First-principles data

Bi$_{2}$GeTe$_{4}$, neutral V$_{\mathrm{Ge}}$ in a sheet, under +1% of biaxial strain in its plane, 28-atom cell by PBEsol (remark: doubtful) → work function 5.29 eV
ordered FeSe$_{0.5}$Te$_{0.5}$(100) slab (space group Pmmn), 3.9 Å film by LDA → work function 4.71 eV
CHf$_{2}$N$_{3}$V$_{2}$(010) slab (space group C2/m), 6.1 Å film by r2SCAN → work function 3.58 eV
RhCo (space group R-3m), (11-20) surface, 6.6 Å film by PBE → work function 4.44 eV
ordered W$_{0.5}$Mo$_{0.5}$Si$_{2}$(010) slab (space group P2$_{1}$/m), 6.8 Å film by PBE → work function 4.26 eV
trigonal tellurium(0001) slab, 8.0 Å film by PBEsol+D3 → work function 4.92 eV; vs experimental value: Te (P3121): work function = 4.95 eV
AlNbN2 (space group R-3m), (11-20) surface, 7.2 Å film by PBEsol → work function 3.78 eV
CN$_{4}$Zr$_{5}$(110) slab (space group I4/mmm), 9.2 Å film by PBE → work function 2.37 eV
platinum diantimonide(10$\bar{1}$0) slab (space group P$\bar{3}$m1), 13.8 Å film by optB88-vdW → work function 4.70 eV
rutile-type chromium(IV) oxide(001) slab, 7.2 Å film by LDA → work function 6.23 eV
NbP$_{2}$V(010) slab (space group Imm2), 8.2 Å film by PBE → work function 4.70 eV
rutile vanadium(IV) oxide(001) slab (space group P4$_{2}$/mnm), 5.6 Å film by PBEsol → work function 4.81 eV; vs experimental value: VO2 (P21/c): work function = 4.81 eV
carborundum(11$\bar{2}$0) slab (space group R$\bar{3}$m), 10.8 Å film by PBEsol → work function 4.87 eV; vs experimental value: SiC (phase not stated): work function = 3.5 eV (thermionic emission)
tetrataenite (FeNi), (101) facet, 10.1 Å film by PBE → work function 4.94 eV
ordered W$_{0.25}$Mo$_{0.75}$(100) slab (space group C2/m), 8.9 Å film by r2SCAN → work function 4.68 eV
nickel monogermanide, slab cut parallel to the (001) plane, about 9 Å thick by PBEsol → work function 4.55 eV